{"compound": "cotunnite-type SnCl2", "space_group": "Pnma", "method": "GW (G0W0@LDA)", "theoretical bandgap [eV]": 3.96, "experiment": "band gap = 3.9 eV (300 K, diffuse reflectance)"}
{"compound": "Ga₂In₂B₂AsSb₅", "space_group": "#25", "method": "DFT (LDA)", "theoretical bandgap [eV]": 0.00}
{"compound": "P₂AsSe₂", "space_group": "#12", "method": "SOGGA", "density of states within about 0.2 eV of the Fermi energy [states/eV per atom]": 0.069}
{"compound": "EuAgTeF", "space_group": "#129", "method": "hybrid DFT (HSE06)", "theoretical bandgap [eV]": 1.90}
{"compound": "HfMnGa", "space_group": "I4mm", "method": "MACE-MPA-0 (machine-learned potential)", "remark": "doubtful: it relaxed to a cell whose proportions differ from the given one's by over 8%", "B0 [GPa]": 79}
{"compound": "MgVF6", "space_group": "Cm", "method": "HISS", "net spin moment [μ_B/atom]": 0.12}
{"compound": "Ni₂RuAl₄", "space_group": "#160", "method": "HISS", "remark": "doubtful: the average over energy may be far from the value at the Fermi level itself, and can even change the other way", "density of states within about 0.2 eV of the Fermi energy [states/eV per atom]": 0.334}
{"compound": "Ba₂Bi₂O₅", "space_group": "#14", "system": "pressure: 3 GPa", "method": "N12", "effective mass of electrons [m0]": 0.59}
{"compound": "GeZrO₃", "space_group": "#160", "method": "MACE-MPA-0 (machine-learned potential)", "B0 [GPa]": 110}
{"compound": "LiBaCa₃B₃N₆", "space_group": "#166", "system": "in the LiBaSr₃B₃N₆ lattice", "method": "DFT (PBEsol)", "theoretical bandgap [eV]": 2.18}
{"compound": "CrV₃P₄", "space_group": "#6", "system": "(001) biaxial strain, ε = -2%", "method": "DFT (r2SCAN)", "volume per atom [Å³ per atom]": 12.6}
{"compound": "Mn₃Fe₃PdNi", "space_group": "#63", "method": "DFT (r2SCAN)", "density of states within about 0.4 eV of the Fermi energy [states/eV per atom]": 0.767, "spin polarization ratio near the Fermi energy [%]": -42.51, "highest spin moment of any atom [μ_B]": 3.492}